WZ GaAs; PBEsol; computed band gap 0.43 eV [expt.: GaAs (phase not stated): band gap 1.42 eV (298 K, direct, intrinsic)]
hcp Ag, external pressure of 4.5 GPa; SCC-DFTB (tight binding) (remark: without LO-TO splitting); highest zone-center phonon 110 cm-1
NaCl; PBEsol; bulk modulus 26 GPa [expt.: bulk modulus 25.3 GPa (300 K, adiabatic)]
tetragonal ordered Mg0.5Zn0.5O [No. 115], (100) biaxial strain, ε = +2%; GW (G0W0 from PBEsol); computed smallest direct gap 3.564 eV [expt.: Mg0.5Zn0.5O (alloy, P63mc): band gap 4.5 eV (film)]